| formula | symmetry | case | theory | remark | result | experimental value |
|---|---|---|---|---|---|---|
| TiSiC2 | R3m | neutral Ti vacancy, 28-atom cell | r2SCAN | - | largest spin moment on one atom 0.394 μB | - |
| cubic Cd4Te3Se | P-43m, No. 215 | - | r²SCAN+rVV10 | doubtful: it includes the strain energy of another functional's geometry | energy of mixing from CdTe and CdSe in the F-43m structure 10.29 meV/atom | - |
| monoclinic ScAlGaN3 | C2/c, No. 15 | - | PET-OMAD-S (machine-learned potential) | - | volume 10 Å³ per atom | - |
| tetragonal chromium(III) nitride | I4/mmm, No. 139 | - | vdW-DF | doubtful | density of states within about 0.4 eV of the Fermi level 0.466 states/eV per atom | - |
| rhombohedral PdAu | R-3m, No. 166 | (11-20)-oriented surface, 5.7 Å thick film | PBE | - | mean distance to the nearest neighbour 2.776 Å; distance between the film's outermost nuclei 4.190 Å; shortest distance between two atoms 2.761 Å | - |
| TiVC2 | R-3m | (10-10) surface, 5.2 Å film | PBE | - | surface energy 3.6 J/m² | - |
| trigonal cadmium germanium nitride | P3m1, No. 156 | (11-20)-oriented surface, 4.9 Å thick film | PBEsol | - | mean distance to the nearest neighbour 1.905 Å; distance between the film's outermost nuclei 3.782 Å; shortest distance between two atoms 1.762 Å | - |
| ZnTe | F-43m | (110) surface, 8.5 Å film | HSE06 | - | theoretical band gap 2.8 eV | bulk ZnTe (F-43m): band gap = 2.26 eV |
| trigonal Ga3N2P | P3m1, No. 156 | neutral gallium antisite on the nitrogen site (Ga(N)) (site 3 of 4), 36-atom simulation cell | PBEsol | - | mean outward shift of the defect site's first shell of neighbours 0.282 Å; largest shift of a host atom 0.356 Å | - |
| GaAl | - | (10-10)-oriented slab, t_film ≈ 8 Å, surface ∥ parent {211}_cubic | PBEsol | doubtful | density of states within about 0.2 eV of the Fermi level 0.416 states/eV per atom | - |
| In4AlP3As2 | R3m | (11-20) surface, 6.2 Å film | HSE03 | - | ionization potential 5.5 eV | - |
| cubic perovskite strontium tin oxide | - | - | MACE-MPA-0 (machine-learned potential) | - | volume 14 Å³ per atom | SrSnO3 (Pnma): volume = 13.07 Å³/atom (diffraction) |
| trigonal AuPdSn2 | P-3m1, No. 164 | - | r²SCAN+SOC | doubtful: it includes the strain energy of another functional's geometry | formation energy -0.3 eV per atom | - |
| LuF3 | P-3m1 | (11-20) surface, 7.7 Å film | PBE | - | mean distance to the nearest neighbour 2.160 Å; distance between the film's outermost nuclei 6.152 Å; shortest distance between two atoms 2.128 Å | - |
| hexagonal ZrSiC2 | P6_3mc, No. 186 | tantalum dopant on a zirconium site (Ta(Zr)), site fraction 1/8 | r2SCAN | - | substitution energy 0.6 eV | - |
| AlGa3Te4 | - | sheet | SCAN | doubtful: it includes the strain energy of another functional's geometry | energy of mixing from AlTe and GaTe as such sheets -9.126 meV/atom | - |